First-principles data

With DFT-HSE06, we obtain for triclinic indium metaphosphate [P-1] (temperature: 300) a lattice part of the thermal conductivity parallel to c at 300 K (Boltzmann transport theory, HSE06 hybrid DFT) of 2.80 W/mK.
With Boltzmann equation in r2SCAN, with Sb's mass set to 209, we obtain for MgSb2O6 [P42/mnm] (temperature: 300, grain: 50, mass of: Sb, mass: 209.0) a direction-averaged κ_L (50 nm grains, 300 K, r²SCAN phonon BTE, one element's mass changed) of 9.30 W/mK.
Calculations on monoclinic Rh2SnAs [P21/c] with DFT-r2SCAN yield a total magnetic moment per atom of 0.0 μB per atom.
Calculations on cubic V7Pt [Im-3m] with DFT-r2SCAN yield a shear modulus of elasticity of 57 GPa and a Young's modulus of 156 GPa.
With DFT-r2SCAN, we obtain for Na2ZnRhO4 [P2/m] a crystallographic density D_x of 5.40 g cm⁻³, a formation energy with respect to competing phases of 16 meV/atom and an E_coh of 4.00 eV per atom.
Calculations on a (001)-oriented surface of monoclinic Cu2CdSnSeS3 [Cm] with r2SCAN+rVV10 (remark: may be polar) yield a surface energy per unit area of 1.1 J m-2.
With DFT-r2SCAN, we obtain for Ti2InC MAX phase an unscreened plasma frequency ω_p from the r²SCAN functional of 3.62 eV, a line resistivity at 8 nm linewidth and 300 K (square cross-section, r2SCAN) of 18.1 uOhm cm, a r2SCAN electron-phonon resistivity at 77 K in the Ziman approximation of 1.03 uOhm cm, an electron transport lifetime τ_tr at 300 K (Drude model, r2SCAN) of 31.7 fs, a temperature coefficient of the phonon-limited resistivity at 300 K in r2SCAN of 0.431 % per K and a ratio of the largest to the smallest principal resistivity calculated with r2SCAN of 4.91.
With DFT-r2SCAN, we obtain for 2H-barium nickelate [P63/mmc] a computed E_g of 1.7 eV.
With r2SCAN+U, we obtain for spinel nickel germanate a crystallographic density D_x of 6.03 g cm⁻³ and a formation energy with respect to competing phases of -49 meV/atom.
With DFT-r2SCAN, we obtain for the (10-10) surface of DyNiZn [P-62m] (no spin) a surface energy per unit area of 1.4 J m-2.
Calculations on orthorhombic CaMg3Au2 [Pmc21] with Meep, on r2SCAN yield a wire grid polariser extinction ratio (ER) at 365 nm of 17.4 dB and a wire-grid pass-axis transmission (365 nm) of 67 %.
Calculations on Sc5Si6 [Cmmm] with r2SCAN+rVV10 yield a crystallographic density D_x of 3.36 g cm⁻³, a formation energy with respect to competing phases of 27 meV/atom, an E_coh of 5.33 eV per atom and a DOS at E_F of 0.369 per eV per atom.
Calculations on trigonal Y2HgO4 [P-3m1] with DFT-r2SCAN yield a crystallographic density D_x of 6.62 g cm⁻³, a formation energy with respect to competing phases of -18 meV/atom and an E_coh of 5.77 eV per atom.
Calculations on monoclinic SbB3O6 [C2] with DFT-r2SCAN yield an electronic part of the relative permittivity (ε_el) of 3.25, a lowest zone-centre optical mode frequency of 135 cm⁻¹ and a top of the phonon spectrum at Γ with the LO–TO correction applied of 1530 cm⁻¹.
Experimentally, AgAlO2 (R-3m) has a band gap of 3.2 eV (3-layer polytype, powder, diffuse reflectance). With DD-RSH-CAM with spin-orbit coupling, we obtain for alpha-silver aluminate a computed E_g of 3.5 eV.
With r2SCAN+rVV10, we obtain for tetragonal MgCd2ZnTe4 [I-4] a lattice contribution to the thermal conductivity along a at 300 K (Boltzmann transport, r2SCAN functional) of 4.85 W/mK, a lattice contribution to the thermal conductivity along b at 300 K (Boltzmann transport, r2SCAN meta-GGA) of 4.85 W/mK, a κ_L along c at 300 K (r2SCAN-BTE) of 4.43 W/mK, a phonon mean-free-path at a normalised accumulated thermal conductivity of 0.5 at 300 K (Peierls–Boltzmann equation, r²SCAN) of 199.1 nm, an average LTC at 300 K excluding isotope scattering, from r2SCAN Boltzmann transport calculations of 4.77 W/mK and a 4ph scattering rate Γ_4ph normalised by the total rate for heat-carrying modes at 300 K (BTE with r2SCAN force constants) of 20.6 %.
With DFT-r2SCAN, we obtain for BaZnOS [Cmcm] a max. principal κ_L (300 K, BTE, r2SCAN) of 4.09 W/mK and a lattice thermal conductivity enhancement on isotopic purification at 300 K (r2SCAN) of 0.7 %.
Calculations on AgAlTe2 [I-42d] (temperature: 300, grain: 20, mass of: Ag, mass: 6.9) with Boltzmann equation in r2SCAN, with Ag's mass set to 6.9 yield a direction-averaged κ_L (20 nm grains, 300 K, r²SCAN phonon BTE, one element's mass changed) of 1.39 W/mK.
With PBEsol, from the optical spectrum, we obtain for hexagonal Zr5Sn3 [P63/mcm] (wavelength: 1550, thickness: 10) a ħω_p (Drude) of 2.46 eV.
When MgTa2O6 (P42/mnm) is measured, the refractive index is 2.07 (in the basal plane, direct focusing in a polarizing microscope). Calculations on tetragonal magnesium tantalate [P42/mnm] with an independent-particle absorption spectrum (r2SCAN, shifted to HSE06's gap) yield a computed optical absorption edge minus bandgap of 0.58 eV, a Δn at 589 nm of 0.091 and a real part of the complex refractive index at 589 nm of 2.15.
Calculations on PtSn2O6 [P42/mnm] (temperature: 300, mass of: Pt, mass: 96.0) with Boltzmann equation in PET-MAD, on a structure that the potential relaxed and DFT didn't, with Pt's mass set to 96 yield a mean phonon thermal conductivity at 300 K from ML-potential Boltzmann transport with mass substitution on one element of 22.88 W/mK, a maximum directional κ_lat at T = 300 K from the phonon BTE with an ML potential and an artificial mass for one element of 23.34 W/mK, a phonon thermal conductivity κ_ph in the lowest-κ direction at 300 K, from the Boltzmann equation with an ML potential and a modified mass for one element of 22.65 W/mK, a ratio of maximum to minimum directional lattice thermal conductivity at 300 K from the Boltzmann transport equation with a machine learning potential and a modified atomic mass for one element of 1.03, a directionally averaged lattice thermal conductivity of the isotopically pure crystal at 300 K from the Boltzmann transport equation using a machine-learned interatomic potential, with a modified mass for one element of 23.67 W/mK and a MLIP-BTE average phonon linewidth normalized by frequency at 300 K with mass substitution on one element of 0.74 %.
Calculations on trigonal ScNi2In2 [P-3m1] with r2SCAN+rVV10 yield a compression modulus of 112 GPa.
With r2SCAN, from the optical spectrum, we obtain for Na2MgTl [P63/mmc] a ħω_p (Drude) of 4.30 eV.
As measured, FeSi2 (Cmce) has a formation enthalpy of -19.4 kcal/mol, or -0.28 eV/atom (β-lebeauite, 298 K). With DFT-r2SCAN, we obtain for FeSi2 [Cmce] an E_f of -0.3 eV per atom.
Calculations on rhombohedral strontium subnitride [R-3m] with r2SCAN+rVV10, from the Fermi surface yield an average Drude plasma frequency of 2.62 eV.
Calculations on orthorhombic Ti3Mn [Immm] with DFT-r2SCAN yield an E_f of -0.1 eV per atom.
Calculations on Tb5Zn2Sb [I4/mcm] with DFT-r2SCAN (remark: 4f moments left out; the magnetic order is undecided) yield a maximum local magnetic moment of 0.06 μB, a μ_0M_s of 0.02 T and a magnitude of the spin polarisation P at the Fermi energy of 26 %.
Calculations on La5O2NS4 [C2/m] with HSE06+D3 yield a total magnetic moment per atom of 0.0 μB per atom.
With DFT-r2SCAN, we obtain for tetragonal Nd2Cu2Hg [P4/mbm] a middle principal plasma frequency normalised by the highest of 0.88, an integrated solar absorptance A_sol of an optically flat surface of 40 %, a light transmittance τ_v of a layer of thickness 10 nm under daylight illumination of 37 %, a plasmonic FOM (−Re ε/Im ε) at 633 nm of 0.41, a reflectance R at λ = 633 nm of 54 % and a ΔR between polarizations at 633 nm of 6 points.
With DFT-r2SCAN, we obtain for a (11-20)-oriented surface of rhombohedral Ba2LuBiO6 [R-3] a surface energy per unit area of 1.2 J m-2.
With Boltzmann equation in PET-OMat, on a structure that the potential relaxed and DFT didn't, we obtain for rhombohedral Ac6NpO12 [R-3] (temperature: 300, grain: 50) (remark: without scattering by spins) a MLIP-BTE κ_l ∥ b at 300 K of 3.15 W/mK, a κ_ph ∥ c (300 K, BTE, ML potential) of 3.73 W/mK and a direction-averaged κ_L for 50 nm grains at 300 K from the phonon BTE with an MLIP of 2.01 W/mK.
Calculations on trigonal LiGdTe2 [P3m1] with DFT-r2SCAN (remark: the magnetic order is undecided) yield a maximum local magnetic moment of 7.02 μB, a μ_0M_s of 0.63 T and a magnetic energy difference ΔE = E_other − E_FM (lowest-energy other order) of -1 meV per magnetic atom.